Simulation summary

Experiment gives ZnCr2S4 (Fd-3m) a density of 4.045 g/cm³ (kalininite, spinel, natural mineral with minor Cu, V and Sb, calculated from X-ray cell). With r²SCAN, we obtain for spinel zinc thiochromite a ρ of 3.95 g/cm3, an energy above the convex hull of competing phases of -46 meV/atom and an atomization energy per atom of 3.97 eV atom⁻¹.
Calculations on Mo3Nb4Ti (P4/mmm) with r2SCAN, from the Fermi surface yield a ⟨ωp⟩ of 6.22 eV.
With r²SCAN, we obtain for the In2Pd(110) surface (Fm-3m) a surface energy σ of 0.90 J/m^2.
Calculations on the (110) surface of TmCoSi2 (Cmcm) (no spin) with r²SCAN yield a vacuum work function of 3.43 eV.
Experimentally, CsLaZnTe3 (Cmcm) has a band gap of 2.12 eV (orthorhombic, approximate) and a density of 5.248 g/cm³ (orthorhombic, 153 K, calculated from X-ray cell). With HSE, we obtain for CsLaZnTe3 (Cmcm) a calculated direct band gap of 2.32 eV, a calculated band-gap energy (incl. SOC) of 2.07 eV, a ρ of 4.97 g/cm3 and an energy above the convex hull of competing phases of -5 meV/atom.
Calculations on TiFeSb (F-43m) with r2SCAN, at 300 K with vibrations yield an equilibrium volume at room temperature (r2SCAN + phonons) of 18.17 Å³/atom.
Calculations on CuYOSe (P4/nmm) with r²SCAN yield a formation enthalpy of -2.18 eV atom⁻¹.
As measured, NbSrO3 (Pnma) has a volume of 13.07 Å³/atom (diffraction). With r2SCAN+rVV10, we obtain for orthorhombic NbSrO3 an atomic volume of 13.0 Å³/atom.
With HSE, we obtain for ThBa6O8 (Fm-3m) a calculated direct band gap of 4.07 eV, a ρ of 5.97 g/cm3 and an energy above the convex hull of competing phases of 21 meV/atom.
With r2SCAN+rVV10, we obtain for the Cd4Na3(103) surface (Immm) (remark: perhaps lowered by a distortion) a surface energy σ of 0.48 J/m^2.
With HSE, we obtain for IrCs4O4 (C2/m) a calculated direct band gap of 2.27 eV.
Calculations on Ti3Si2 (P4/mbm) with r²SCAN yield an atomic volume of 15.1 Å³/atom.
With r²SCAN, we obtain for Li2MgGeO4 (Pmn21) a LTC in the direction of easiest heat flow at room temperature from the phonon Boltzmann equation at the r2SCAN level of 24.68 W/(m K).
With r²SCAN, we obtain for the (331) facet of Ce2Zr2O7 (cerium(III) zirconate) (Fd-3m) (remark: may be polar) a surface energy σ of 1.23 J/m^2.
Calculations on ordered InSe0.75S0.25 (Cm) (temperature: 600, bands: hse06, carriers: holes, doping: 19) with strained cells' stresses (r2SCAN+rVV10) yield a P-wave modulus M as provided to AMSET of 49 GPa.
Calculations on Y3RuAl3Si2 (P-62m) with r2SCAN, with independent particles yield an imaginary refractive index k of the film at 365 nm of 2.96 and a refractive index n of the film at 365 nm of 3.09.